DFT results

CaNiPN, (100)-oriented slab, ≈7-Å-thick layer with the outermost Ca substituted by Ba, indices in the ordered crystal's lattice basis
functional: PBEsol
theoretical band gap: 0.0 eV

cubic Ti6In2O(111) [Fm-3m, #225], 14.3 Å thick film
functional: PBEsol
theoretical band gap: 0.0 eV

Ba3RaF8 [Pm-3m]
functional: r2SCAN+D3(BJ)
theoretical band gap: 7.0 eV

rhombohedral CuCoS2(11-20) [R-3m, #166], 14.9 Å thick film
functional: HSE06
theoretical band gap: 1.3 eV

orthorhombic CrIr(100) [Cmmm, #65], 11.4 Å thick film
functional: BEEF-vdW
remark: doubtful
theoretical band gap: 0.0 eV

trigonal NiCu2(0001) [P-3m1, #164], 18.4 Å thick film
functional: HSE06
theoretical band gap: 0.0 eV

Pd5Au4Bi [P4/mmm], (110) surface, 9.5 Å film
functional: HSE06
theoretical band gap: 0.0 eV

α-cristobalite germania(101), 4.1 Å thick film
functional: LDA
theoretical band gap: 3.8 eV
experimental value: bulk GeO2 (rutile, P42/mnm): band gap 4.68 eV (10 K, optical absorption)

hexagonal Zr6VGa2(10-10) [P-62m, #189], 6.5 Å thick film
functional: HSE06
theoretical band gap: 0.0 eV

orthorhombic CoCuInBi [Pmn21, #31]
functional: HSE06
theoretical band gap: 0.0 eV

hexagonal Mg3PtGa3Ge2(10-10) [P-62m, #189], 11.7 Å thick film
functional: HSE06
theoretical band gap: 0.0 eV

orthorhombic Zr2SSe3 [Pmn21, #31]
functional: mBEEF
theoretical band gap: 0.9 eV

monoclinic K2IrCl2Br4 [C2/m, #12]
functional: HSE06
remark: doubtful
theoretical band gap: 0.8 eV

orthorhombic magnesium tin nitride(100) [Pna21, #33], 5.9 Å thick film
functional: PBEsol
theoretical band gap: 0.5 eV
experimental value: bulk MgSnN2 (alloy, Fm-3m): band gap 2.3 eV

monoclinic rubidium tin trichloride(001) [P21/m, #11], 7.8 Å thick film
functional: HISS
theoretical band gap: 5.1 eV

orthorhombic strontium peroxide(100) [Cmcm, #63], 12.9 Å thick film
functional: PBEsol
theoretical band gap: 2.5 eV

Y3CuGa2Al3 [P-62m]
functional: HSE06
theoretical band gap: 0.0 eV

orthorhombic RuNiSi(001) [Pnma, #62], 10.4 Å thick film
functional: HSE06
theoretical band gap: 0.0 eV

Nb4W3Mo4, (110)-oriented slab, ≈9-Å-thick layer with the outermost W substituted by Co, indices in the ordered crystal's lattice basis
functional: HSE06
theoretical band gap: 0.0 eV

rhombohedral CaGe2As2 [R-3m, #166]
functional: HSEsol
theoretical band gap: 0.0 eV

tetragonal LaRhNiP2(100) [P4/nmm, #129], 12.2 Å thick film
functional: PBEsol
theoretical band gap: 0.0 eV

KNaPH [P3m1], (11-20) surface, 14.9 Å film
functional: HISS
theoretical band gap: 1.8 eV

rhombohedral IrRu3O8 [R-3, #148]
functional: PBEsol+DMFT
theoretical band gap: 0.0 eV

trigonal Y2ZrN3(10-10) [P-3m1, #164], 11.6 Å thick film
functional: r²SCAN
theoretical band gap: 0.0 eV

monoclinic In3AlN3P(010) [Cm, #8], 7.1 Å thick film
functional: HSE06
theoretical band gap: 0.7 eV

orthorhombic TaCuZn2 [Cmmm, #65]
functional: HSE12s+SOC
theoretical band gap: 0.0 eV

monoclinic KAuBr3(100) [C2/m, #12], 21.5 Å thick film
functional: HSE06
theoretical band gap: 1.1 eV

ScZr2Zn3 [P4/mmm], (101) surface, 12.4 Å film
functional: r²SCAN
theoretical band gap: 0.0 eV

monoclinic Y3Al3In2N8 [P2/m, #10]
functional: HSE06
theoretical band gap: 3.0 eV

tetragonal HfAg(001) [P4/nmm, #129], 6.5 Å thick film
functional: HSE06
theoretical band gap: 0.0 eV

La4RuIr [Cmmm], (100) surface, 14.1 Å film
functional: WC
theoretical band gap: 0.0 eV

orthorhombic Hf2ZrIn3(010) [Cmmm, #65], 6.6 Å thick film
functional: HSE06
theoretical band gap: 0.0 eV